Simulation summary

[PET-OMat-S (machine-learned potential)] VRh4 (I4/m) (remark: without LO-TO splitting): highest zone-center phonon frequency = 218 cm⁻¹
[vdW-DF-cx] RbPbIrH6 (F-43m) (remark: without LO-TO splitting): highest zone-center phonon frequency = 1965 cm⁻¹
[PBEsol] InAl2N3 (P3m1), +2.25% isotropic strain within the (10-10) plane (remark: without LO-TO splitting): highest zone-center phonon frequency = 783 cm⁻¹
[r2SCAN] Rb4KH5 (R-3m), -1% isotropic strain within the (0001) plane (remark: without LO-TO splitting): highest zone-center phonon frequency = 768 cm⁻¹
[SevenNet-l3i5 (machine-learned potential)] Zr2As (I4/mmm) (remark: without LO-TO splitting): highest zone-center phonon frequency = 244 cm⁻¹
[r2SCAN] GeSi5 (P2/m) (remark: without LO-TO splitting): highest zone-center phonon frequency = 513 cm⁻¹
[HSE06] HfCo3Zn2 (P4/mmm), on the lattice of VCo3Zn2 (remark: without LO-TO splitting): highest zone-center phonon frequency = 289 cm⁻¹
[SevenNet-l3i5 (machine-learned potential)] SnGe2Pb5 (R3m) (remark: doubtful: it relaxed to a cell whose proportions differ from the given one's by over 8%; without LO-TO splitting): highest zone-center phonon frequency = 225 cm⁻¹
[HSE06] PdS2F (C2221) (remark: without LO-TO splitting): highest zone-center phonon frequency = 622 cm⁻¹
[MACE-MPA-0 (machine-learned potential)] Zn2In3 (P-3m1) (remark: doubtful: it relaxed to a cell whose proportions differ from the given one's by over 8%; without LO-TO splitting): highest zone-center phonon frequency = 124 cm⁻¹
[PET-OMat-S (machine-learned potential)] Ba2MnTeO6 (Fm-3m) (remark: not the ground state; without LO-TO splitting): highest zone-center phonon frequency = 646 cm⁻¹
[HSE06] chalcopyrite silver indium selenide (I-42d) (remark: without LO-TO splitting): highest zone-center phonon frequency = 209 cm⁻¹ [measured: highest zone-centre phonon = 219 cm⁻¹ (single crystal, polarised far-infrared reflectivity at room temperature)]
[MEAM (force field)] VPt (P4/mmm) (remark: without LO-TO splitting): highest zone-center phonon frequency = 409 cm⁻¹
[PBEsol] Ge2BiSbS5 (Cm) (remark: without LO-TO splitting): highest zone-center phonon frequency = 259 cm⁻¹
[r2SCAN] Cu2Ga2SeTe3 (C2) (remark: without LO-TO splitting): highest zone-center phonon frequency = 222 cm⁻¹
[PBEsol] LaYCN2O2 (P3m1), at 10 GPa (remark: without LO-TO splitting): highest zone-center phonon frequency = 2155 cm⁻¹
[PBEsol] Ag2Cu (I4/mmm) (remark: without LO-TO splitting): highest zone-center phonon frequency = 195 cm⁻¹
[PET-OMat-S (machine-learned potential)] Sr3Zn3BiAs2H3 (R3), at 5 GPa (remark: without LO-TO splitting): highest zone-center phonon frequency = 1239 cm⁻¹
[PBEsol] AuInSe2 (C2) (remark: without LO-TO splitting): highest zone-center phonon frequency = 218 cm⁻¹
[MACE-MPA-0 (machine-learned potential)] Ti2CP (P63/mmc) (remark: without LO-TO splitting): highest zone-center phonon frequency = 516 cm⁻¹
[r2SCAN] Mg2AgGaS4 (I-42m) (remark: without LO-TO splitting): highest zone-center phonon frequency = 356 cm⁻¹
[PBEsol] Ti2MoCu (Fm-3m) (remark: without LO-TO splitting): highest zone-center phonon frequency = 257 cm⁻¹
[PET-OMat-S (machine-learned potential)] CaZr2Ni2 (I4/mmm), on the lattice of CaZr2Ir2 (remark: without LO-TO splitting): highest zone-center phonon frequency = 195 cm⁻¹
[PBEsol] Cd4Cu (I4/mmm), same cell size and shape as Au4Cu (remark: without LO-TO splitting): highest zone-center phonon frequency = 220 cm⁻¹
[PBEsol] hafnium oxide (P4_2/nmc), uniaxial [001] strain of +4.5% (remark: without LO-TO splitting): highest zone-center phonon frequency = 679 cm⁻¹ [measured: unstrained HfO2 (monoclinic, P21/c): highest zone-centre phonon = 774 cm⁻¹ (highest Raman-active mode, Raman spectroscopy)]
[r2SCAN] Al3N2P (P3m1) (remark: without LO-TO splitting): highest zone-center phonon frequency = 786 cm⁻¹
[rVV10] diindium pentatelluride (C2/m) (remark: without LO-TO splitting): highest zone-center phonon frequency = 183 cm⁻¹
[MACE-MPA-0 (machine-learned potential)] TaNi5 (P-62m), uniaxial [0001] strain of -1.5% (remark: without LO-TO splitting): highest zone-center phonon frequency = 273 cm⁻¹
[MACE-MPA-0 (machine-learned potential)] HgBiOSe (C2) (remark: doubtful; without LO-TO splitting): highest zone-center phonon frequency = 442 cm⁻¹
[PBEsol] RbLiGeF6 (P312), +3.6% shear strain between [0001] and [1-100] (remark: without LO-TO splitting): highest zone-center phonon frequency = 586 cm⁻¹
[rev-vdW-DF2] CrSi2 (Fddd) (remark: without LO-TO splitting): highest zone-center phonon frequency = 491 cm⁻¹ [measured: CrSi2 (P6222): highest zone-centre phonon = 456 cm⁻¹ (the highest Raman-active mode, at 295 K, by Raman spectroscopy, on a single crystal)]
[HSE06] HfGa5 (Cmmm), same cell size and shape as HfAl5 (remark: without LO-TO splitting): highest zone-center phonon frequency = 210 cm⁻¹